DFT results

PBEsol gives ordered PbHf0.5Ti0.5O3 (#99) a lowest optical phonon frequency at Γ (imaginary shown as negative) of 38.59 cm^-1, a mean high-frequency relative permittivity of 6.560, a polarization-averaged long-wavelength refractive index of 2.561 and a birefringence (n_e − n_o) of -0.083.
When unstrained Au (P63/mmc) is measured, the volume is 17.77 Å³/atom (diffraction). PBE gives hcp Au (P63/mmc) (-0.5% biaxial strain in the (11-20) plane) a mean atomic volume of 18 Å^3/atom.
When SiC (hexagonal, c = 1.5117 nm, P63mc) is measured, the band gap is 2.86 eV (300 K). GW (G0W0 from PBE) gives SiC (P3m1) a theoretical band gap E_g of 2.6 eV.
PBE+D3(BJ) predicts that ordered Mo0.75W0.25S1.25Se0.75 (#156) (under biaxial strain of +0.8% in the (0001) plane) has a strain energy per atom of 1.746 meV per atom and an average in-plane normal stress (+ tensile, − compressive) of 2.054 GPa.
PBEsol gives Pd2GeSi (Pmc21) a longest Pd–neighbour distance in the first coordination sphere of 2.922 Å.
PBE predicts that La2TiGaO6 (#148) (remark: doubtful: it includes the strain energy of another functional's geometry) has a formation energy from the elements of -2.8 eV per atom.
PBE gives Ta2TiC3 (#164) (-2.4% [0001] uniaxial strain) a mean atomic volume of 11 Å^3/atom.
SevenNet-0 (machine-learned potential) gives Sc2GaN3 (#164) a mean atomic volume of 11 Å^3/atom.
TPSS gives Fe3O4 (triiron tetraoxide) (#227) (under biaxial strain of -1.6% in the (110) plane) (remark: not the ground state) a theoretical band gap E_g of 0.0 eV.
PET-OMat-S (machine-learned potential) gives Co2Ni3Si10 (#166) (remark: without LO-TO splitting) a highest optical phonon frequency at Γ of 395 cm^-1.
PBEsol gives SrAg2As2 (#129) a density of 7.003 g/cm3, a mean nearest-neighbour (NN) spacing of 2.743 Å, a unit-cell edge length a of 4.380 Å, a unit cell dimension c of 11.20 Å and an average distance from the Ag site to its first coordination shell of 2.658 Å.
EAM (force field) gives PtAu (#123) (under biaxial strain of +0.5% in the (110) plane) a strain energy per atom of 0.894 meV per atom and an average in-plane normal stress (+ tensile, − compressive) of 0.705 GPa.
SCAN gives CaF2-type nickel disilicide (under biaxial strain of +3% in the (001) plane) a density of states N(E) averaged over approximately E_F ± 0.2 eV of 0.283 states/eV per atom and an average Fermi velocity of 6.859 10⁵ m/s.
PET-OMAD-S+D3(BJ) (machine-learned potential) predicts that CaMg2Sb2 (#164) (-1% [11-20] uniaxial strain) has a strain energy per atom of 0.616 meV per atom and a σ (uniaxial, tension positive) of -0.734 GPa.
PBE gives VNbN2 (#187) (+3% (11-20) biaxial strain, out-of-plane dimension fixed) a mean nearest-neighbour (NN) spacing of 2.154 Å, a smallest first-neighbour distance of nitrogen of 2.130 Å and a longest N–neighbour distance in the first coordination sphere of 2.246 Å.
PBE predicts that ordered GeSe0.5Te0.5 (#166) has an elastic tensor component C33 of 90.96 GPa, an elastic tensor component C44 of 59.43 GPa, a Poisson's ratio (Hill) of 0.185, a longitudinal wave velocity of the polycrystalline aggregate of 4.329 km/s, a transverse sound velocity v_t of the polycrystalline aggregate of 2.691 km/s and a θ_D from the mean sound velocity of 303.2 K.
rigid-ion Morse (force field) predicts that GeSi3O8 (C2) (at 4 GPa) has a lowest optical phonon frequency at Γ (imaginary shown as negative) of 96.55 cm^-1.
As measured, unstrained SnSe (Pnma) has a longitudinal speed of sound of 2730 m/s, or 2.73 km/s (ultrasonic pulse echo) and a transverse speed of sound of 1250 m/s (ultrasonic pulse echo). As measured, unstrained SnSe (orthorhombic distorted rock salt, Pnma) has a Debye temperature of 188 K (300 K). SevenNet-l3i5 (machine-learned potential) gives SnSe (stannous selenide) (#225) (at the lattice parameters of PbSe) a longitudinal wave velocity of the polycrystalline aggregate of 3.306 km/s, a transverse sound velocity v_t of the polycrystalline aggregate of 1.926 km/s and a θ_D from the mean sound velocity of 204.6 K.
SevenNet-0+D3(BJ) (machine-learned potential) gives MgInAlO4 (#74) (-2% [001] uniaxial strain) a strain energy per atom of 1.852 meV per atom and a σ (uniaxial, tension positive) of -2.544 GPa.
Measurements on Pd (Fm-3m) find a shear modulus of 44.1 GPa (polycrystal, 293 K), a Young's modulus of 121 GPa, a C11 of 227 GPa (cubic, single crystal, 298 K, adiabatic) and a C12 of 176.1 GPa (0 K, low-temperature limit). LDA gives Pd (palladium) a density of states N(E) averaged over approximately E_F ± 0.2 eV of 2.078 states/eV per atom, an average Fermi velocity of 3.074 10⁵ m/s, a shear modulus (VRH average) of 55.05 GPa, a modulus of elasticity (Hill average) of 152.8 GPa, an elastic tensor component C11 of 270.4 GPa and an elastic tensor component C12 of 206.4 GPa.
PBE gives a sheet of FeNbS4 (remark: not the ground state) a density of states N(E) averaged over approximately E_F ± 0.4 eV of 0.608 states/eV per atom and a largest on-site spin moment of 1.011 Bohr magnetons.
EAM (force field) predicts that FeCoPt2 (#65) has a B_0 of 224 GPa.
In experiments on AlN (P63mc), the volume is 10.43 Å³/atom (diffraction). PBEsol gives AlN (aluminium nitride) (#205) a mean atomic volume of 10 Å^3/atom.
PBEsol gives NbZrN2 (#187) a density of 7.970 g/cm3, a mean nearest-neighbour (NN) spacing of 2.215 Å, a unit-cell edge length a of 3.042 Å, a unit cell dimension c of 5.517 Å and an average nearest-neighbor distance at the 6-coordinate Nb site of 2.197 Å.